Computed values

* monoclinic Na₂Zn₂S₃ [P2₁/c]: DFT-HSE06 computed least direct gap 3.24 eV [measured: Na2Zn2S3 (C2/c): band gap = 3.6 eV (powder, diffuse reflectance)]
* Ba2Zn(PO4)2 [C2/m], (001) surface: G0W0 from r2SCAN, with the vacuum from r2SCAN electron affinity by G0W0 at the most stable face 1.16 eV, ionisation energy by G0W0 at the most stable face 7.83 eV
* ThAl4C4 [I4/m]: DFT-r2SCAN net moment 0.00 μB per atom
* tetragonal DyZrSb [I4/mmm]: DFT-r2SCAN energy of formation -0.94 eV per atom